| formula | space group | case | theory | remark | result | observed |
|---|---|---|---|---|---|---|
| (10-10)-oriented SrTe surface | P63/mmc, hexagonal | film thickness 8.0 Å | PBEsol+D3(BJ) | - | CBM depth below vacuum 3.04 eV | SrTe (Fm-3m): electron affinity = 2.4 eV (temperature dependence of conductivity and thermionic emission) |
| Mg4La2PtCu | Amm2 | (010) surface, 6.5 Å film | mBEEF | - | workfunction 3.24 eV | - |
| (101)-oriented Pr2BiO2 surface | I4/mmm, tetragonal | film thickness 7.6 Å | PBEsol | - | workfunction 2.40 eV | - |
| In5AlSb6 | P3m1, trigonal | substitutional Te impurity at the Sb site (TeSb) (site 4 of 6), on 1 of 18 sublattice sites | MACE-MPA-0 (machine-learned potential) | - | ΔE_sub -0.11 eV | - |
| (101)-oriented KRh2P2 surface | I4/mmm, tetragonal | film thickness 7.4 Å | r2SCAN+SOC | - | specific surface energy 1.07 J m⁻² | - |
| RuNiGaAl | Pmmm, orthorhombic | - | N12 | - | formation energy from the elements -0.64 eV per atom | - |
| Sc6PAs5 | C2/m, monoclinic | - | PET-OMat-S (machine-learned potential) | without LO-TO splitting | highest Γ-point phonon frequency 281 cm⁻¹ | - |
| Li2ZnSiS2Te2 | C2, monoclinic | - | HSE06 | - | V/N 23.4 Å³ per atom | - |
| PdNi6 | R-3m | (11-20) surface, 5.0 Å film | MACE-MPA-0 (machine-learned potential) | - | specific surface energy 2.18 J m⁻² | - |
| VSi2 | P3212, trigonal | substitutional Zr impurity at the vanadium site (Zr(V)), on 1 of 9 sublattice sites | MS-PBEl | - | electronic DOS in a window of about ±0.4 eV centered on the Fermi energy 0.410 states/eV per atom | - |
| TiTa4Nb5 | P4/mmm, tetragonal | - | HSE06 | - | calculated band-gap energy 0.00 eV | - |
| HfTi4C2N3 | C2/m, monoclinic | neutral N vacancy (VN) (next to 2 Hf and 4 Ti), 30-atom supercell | LDA | - | electronic DOS in a window of about ±0.4 eV centered on the Fermi energy 0.332 states/eV per atom | - |